With r2SCAN+SOC, we obtain for FrLiMgTeSe [No. 20] an atomic volume of 32.0 A^3/atom.
Calculations on SnPbGe₃Si₃ [No. 6] with SevenNet-0 (machine-learned potential) yield an atomic volume of 26.1 A^3/atom.
Calculations on ordered ZnS₀.₇₅Te₀.₂₅ [No. 160] with Stillinger-Weber (force field) yield an atomic volume of 22.2 A^3/atom.
Calculations on KNa₂AuSe₂ [No. 58] with SevenNet-l3i5 (machine-learned potential) yield an atomic volume of 28.3 A^3/atom.
Calculations on SnGeSi4 [Imm2] with DFT (LDA) yield an atomic volume of 22.1 A^3/atom.
With PET-OMat-S+D3(BJ) (machine-learned potential), we obtain for KF (potassium fluoride) [No. 194] an atomic volume of 23.3 A^3/atom. When KF (Fm-3m) is measured, the volume is 19.11 Å³/atom (diffraction).
Calculations on InCu [No. 194] with DFT-r2SCAN yield an atomic volume of 18.6 A^3/atom.
With DFT-PBEsol, we obtain for Fe₂Pd₂Al [No. 166] an atomic volume of 13.2 A^3/atom.
With r2SCAN+SOC, we obtain for Mo3WO12 [Cm] (-2.4% biaxial strain in the (001) plane) an atomic volume of 13.9 A^3/atom.
With DFT (LDA), we obtain for K₂PbGeBr₆ [No. 146] (at 6 GPa) an atomic volume of 26.1 A^3/atom.
Calculations on ordered In₀.₂₅Al₀.₇₅P₀.₅Sb₀.₅ [No. 160] (+1% biaxial strain in the (0001) plane) with DFT-HSE06 yield an atomic volume of 26.4 A^3/atom.
Calculations on RbNaS [No. 129] with DFT-r2SCAN yield an atomic volume of 27.7 A^3/atom. In experiments on it, the volume is 27.78 Å³/atom (diffraction).
Calculations on MgCu₂Sn [No. 123] with DFT-PBEsol yield an atomic volume of 15.9 A^3/atom.
With DFT-r2SCAN, we obtain for InGaAsP [P-4m2] (+0.75% uniaxial strain along [001]) an atomic volume of 24.2 A^3/atom.
Calculations on LaNiGa [No. 187] with optB86b-vdW yield an atomic volume of 21.0 A^3/atom. As measured, LaNiGa (P21/c) has a volume of 20.64 Å³/atom (diffraction).
Calculations on TaAl [No. 198] with DFT-r2SCAN yield an atomic volume of 17.1 A^3/atom.
With r2SCAN+D3(BJ), we obtain for 2H-niobium(IV) selenide [No. 194] an atomic volume of 22.3 A^3/atom. Experimentally, it has a volume of 21.44 Å³/atom (diffraction).
Calculations on NiAl (nickel monoaluminide) [No. 198] with r2SCAN+SOC yield an atomic volume of 12.0 A^3/atom. In the lab, NiAl (Pm-3m) shows a volume of 11.96 Å³/atom (diffraction).
With PBE0, we obtain for wurtzite indium monoantimonide [No. 186] (+1.5% uniaxial strain along [0001]) an atomic volume of 35.1 A^3/atom. In the lab, unstrained InSb (F-43m) shows a volume of 34.12 Å³/atom (diffraction).
With r2SCAN+D3(BJ), we obtain for α-N [Pa-3] (remark: doubtful: two programs disagree under rev-vdW-DF2) an atomic volume of 19.7 A^3/atom.
With DFT (LDA), we obtain for MgCu2SiSe4 [Pmn21] (-2.4% uniaxial strain along [010]) (remark: doubtful: the cell isn't fully relaxed) an atomic volume of 21.1 A^3/atom. As measured, unstrained MgCu2SiSe4 (Pmn21) has a volume of 21.98 Å³/atom (293 K, diffraction).
Calculations on Ag₂Cu₂BiSb [No. 115] with DFT-PBEsol yield an atomic volume of 19.7 A^3/atom.
With rev-vdW-DF2, we obtain for ordered Cs₀.₂₅Li₀.₇₅Cl [No. 65] an atomic volume of 23.7 A^3/atom.
With r2SCAN+SOC, we obtain for fluorite-type lanthanum dihydride an atomic volume of 15.2 A^3/atom. When it is measured, the volume is 15.09 Å³/atom (diffraction).
With DFT-PBEsol, we obtain for RbAgZnO₂ [No. 107] an atomic volume of 18.2 A^3/atom.
Calculations on Cu₄MnSe₄ [No. 121] (at 8 GPa) with DFT-PBEsol yield an atomic volume of 17.1 A^3/atom.
With DFT-PBEsol, we obtain for Al3AsSb2 [I-4m2] an atomic volume of 27.1 A^3/atom.
Calculations on CsSrBr₃ (cesium strontium bromide) [No. 62] with PET-OMat-S (machine-learned potential) yield an atomic volume of 41.3 A^3/atom.
Calculations on CaAuAs [I41md] with mBEEF yield an atomic volume of 23.0 A^3/atom.
Calculations on ordered CaAl₂Se₁.₅S₂.₅ [No. 1] with DFT-r2SCAN yield an atomic volume of 23.3 A^3/atom.
Calculations on In₂Al₂N₃P [No. 25] with TM yield an atomic volume of 14.8 A^3/atom.
With DFT-PBEsol, we obtain for YScC [P2/m] an atomic volume of 19.8 A^3/atom.